Sr2PdPtIn4 (Amm2)
functional: r2SCAN meta-GGA
formation energy: -0.75 eV/atom

Li2GaAlSe4 (I-4, #82)
functional: r2SCAN meta-GGA
electron effective mass: 0.35 m_e

CsBaYCl6 (P-31c, #163)
functional: r2SCAN+rVV10
hole mass (in the ab plane): 19 m_e
hole mass (along c): 8.7 m_e

Na3Sn2ClF6 (R-3c, #167)
functional: r2SCAN shifted to the HSE06 gap
refractive index at long wavelengths: 1.71
electronic permittivity: 2.94
refractive index at 589 nm: 1.77
birefringence at long wavelengths: 0.147
birefringence at 589 nm: 0.189
Abbe number: 18

CuNi4InSe8 (F-43m, #216)
functional: r2SCAN meta-GGA
states at the Fermi level per eV per atom of its element (Cu 3d): 0.25
states at the Fermi level per eV per atom of its element (Ni 3d): 0.27
states at the Fermi level per eV per atom of its element (In 5s): 0.011
states at the Fermi level per eV per atom of its element (In 5p): 0.039
states at the Fermi level per eV per atom of its element (Se 4p): 0.43

Ta4NiGe (P4/mcc)
functional: r2SCAN meta-GGA
electrons per atom (filled shells, Ge 4p): 3.0
band centre from the Fermi level (filled shells, Ge 4p): -4.41 eV

Ac3Al2TiO9 (C2/m)
functional: HSE06 hybrid DFT
calculated least direct gap: 2.34 eV
calculated band gap with spin-orbit coupling: 2.23 eV

C2H4N4S (P2_1/c, #14)
functional: r2SCAN+rVV10
field gradient Vzz (S): 22.4 ×10²¹ V/m²
field gradient's asymmetry (S): 0.88
quadrupole coupling size (S): 37.6 MHz
highest NQR line (S): 21.1 MHz

ZrSe2 (P63/mmc)
functional: r2SCAN meta-GGA
r2SCAN gap without the coupling: 0.19 eV
lab value: ZrSe2 (1T, P-3m1): band gap 1.2 eV

Rb3Y3PuO8 (R-3m, #166)
functional: r2SCAN+U
magnetic moment: 0.27 μB/atom

LaAu3Si2 (C2/m, #12)
functional: r2SCAN meta-GGA
interband ε2 (3 eV): 12
interband ε2 (5 eV): 8.3

C12H8Cl2N2O5 (P-1, #2)
functional: r2SCAN+rVV10
distance to the next valence band: 0.39 eV

Mg4MnS5 (C2/m, #12)
functional: GW (G0W0 from r2SCAN)
calculated band gap: 3.96 eV

Na3Fe5O9 (C2/c, #15)
functional: HSE06 hybrid DFT
calculated least direct gap: 3.65 eV

CsRb2Pb2Br7 (C2/m, #12)
functional: r2SCAN+rVV10
nearest neighbours (Pb–Br): 2.91 Å
nearest neighbours (Rb–Br): 3.33 Å
nearest neighbours (Cs–Br): 4.01 Å

La4RuN (C2/m, #12)
functional: r2SCAN+rVV10
plasma frequency: 2.30 eV
rms Fermi velocity: 3.04 ×10⁵ m/s
resistivity times mean free path: 30.1 ×10⁻¹⁶ Ω m²
lowest plasma frequency: 2.05 eV
highest plasma frequency: 2.44 eV
resistivity times mean free path along best axis: 27.3 ×10⁻¹⁶ Ω m²